Simulation summary

AsI3 (R-3, rhombohedral) | SevenNet-0+D3(BJ) (machine-learned potential) | cell volume per atom: 37.7 Å^3/atom; vs lab value: volume = 40.19 Å³/atom (diffraction)